At the the learned potential PET-OMat, at its own relaxed structure and not DFT's level, Ba$_5$La$_2$MnSi$_2$ (space group No. 38) shows a MLIP-relaxed volume of 42.39 Å3/atom, an E$_f$ (MLIP energies, MLIP-relaxed geometries) of -0.250 eV atom⁻¹ and a formation energy with respect to competing phases, with relaxations and energies from the same ML interatomic potential of 48 meV/atom. At the an independent-particle absorption spectrum (r2SCAN, shifted to G0W0's gap) level, perovskite CsCaH$_3$ (space group No. 221) (gap: G0W0, wavelength: 589, thickness: 500) shows a theoretical absorption onset relative to the band gap of 0.00 eV, a spread of the absorption onset energy E$_{onset}$ between polarisations of 0.00 eV, an absorption coefficient at 589 nm of 0.00 per μm, a theoretical maximum solar cell efficiency for a film 500 nm thick of 0.0 %, a refractive index at 589 nm of 1.69 and a birefringence at a wavelength of 589 nm of 0.000. At the HSE06 level, BaPtO3 (space group C2/m) shows a theoretical band gap E$_g$ of 3.5 eV. According to HSE06, ordered Mg$_{0.8}$Cd$_{0.2}$S (space group No. 166) has a theoretical band gap E$_g$ of 3.0 eV. According to r2SCAN+U, Rb$_2$LiNiF$_6$ (space group No. 12) has a density of 4.21 g cm⁻³ and a decomposition energy (negative if stable) of 8 meV/atom. At the r2SCAN+rVV10 level, MgGa2ZrN4 (space group P-3m1) shows a magnetization M of 0.0 μB per atom. At the r2SCAN+rVV10 level, HfWS (space group No. 129) shows a theoretical band gap E$_g$ of 0.0 eV. According to r2SCAN+rVV10, Cs2AgCoBr6 (space group I4/mmm) has a density of 5.09 g cm⁻³, a decomposition energy (negative if stable) of 27 meV/atom, a cohesive energy of 3.01 eV atom⁻¹ and a density of states at the Fermi energy of 0.11 per eV per atom. According to r2SCANh, Ag$_2$F$_5$ (space group No. 12) has a mean atomic volume of 16 Å3/atom. Experiment gives Ag2F5 (P-1) a volume of 13.96 Å³/atom (diffraction). At the PBEsol+DMFT at 600 K level, post-perovskite Mn2O3 (space group Cmcm) (double counting: following, kelvin: 600) shows a relative spectral weight of the magnetic ions at the poorer edge of that gap of 44 %. At the PBE level, Cu$_4$Mn$_3$O$_8$ (space group No. 12) shows a density of 5.47 g cm⁻³, a decomposition energy (negative if stable) of 40 meV/atom and a cohesive energy of 4.52 eV atom⁻¹. According to r2SCAN with independent particles and G0W0's gap, at long wavelengths, Ca$_3$P$_3$N$_7$ (space group No. 13) (gap: G0W0, wavelength: 589, thickness: 500) has a static refractive index in the independent-particle approximation of 1.99 and an independent-particle birefringence Δn in the long-wavelength limit of 0.047. At the r2SCAN level, Hg$_7$Ga$_{11}$Ge$_7$P$_{25}$ (space group No. 1) shows a mean atomic volume of 21 Å3/atom. At the r2SCAN+rVV10 level, Ag$_2$O$_3$ (space group No. 43) shows a mean atomic volume of 12 Å3/atom. Experiment gives it a volume of 12.36 Å³/atom (diffraction). According to r2SCAN+rVV10, Cs$_2$RbScCl$_6$ (space group No. 14) has a mean atomic volume of 33 Å3/atom. According to PBE, TaRuSb (space group No. 216) has a density of 11.32 g cm⁻³, a decomposition energy (negative if stable) of -107 meV/atom and a cohesive energy of 6.22 eV atom⁻¹. According to PBE, AgCu$_3$TiS$_4$ (space group No. 215) has a mean atomic volume of 19 Å3/atom. At the r2SCAN level, CsOH·2H$_2$O (space group No. 107) shows a ΔE$_f$ of -1.2 eV atom⁻¹. According to PBE, Sc$_4$Ni$_3$Be$_3$Si$_2$ (space group No. 38) has a modulus of elasticity in shear of 75 GPa and a Young's modulus E of 187 GPa. At the r2SCAN level, Pd$_2$ZrGa (space group No. 225) shows a mean atomic volume of 16 Å3/atom. According to r2SCAN+rVV10, RbTlAu$_2$Br$_6$ (space group No. 8) (no spin) has a mean atomic volume of 32 Å3/atom. At the r2SCAN+U level, CoBO$_3$ (space group No. 20) shows a density of 4.39 g cm⁻³. According to PBE, Ta$_3$Rh$_2$Si$_3$ (space group No. 63) has a mean atomic volume of 15 Å3/atom. At the r2SCAN level, ordered In$_{0.5}$Al$_{0.5}$N (space group No. 122) shows a ΔE$_f$ of -0.8 eV atom⁻¹.